{"compound": "antifluorite sodium telluride", "method": "HSEsol", "mean atomic volume [Å³/atom]": 31.5, "experimental value": "volume 32.60 Å³/atom (diffraction)"}
{"compound": "BaMn₂As₂ (barium manganese arsenide)", "space_group": "No. 139", "method": "r2SCAN+rVV10", "longitudinal wave velocity vl [km/s]": 4.07, "transverse sound speed cT [km/s]": 2.36, "Debye temperature TD [K]": 272, "experimental value": "Debye temperature 246 K (tetragonal ThCr2Si2-type, calorimetric, low-temperature heat capacity)"}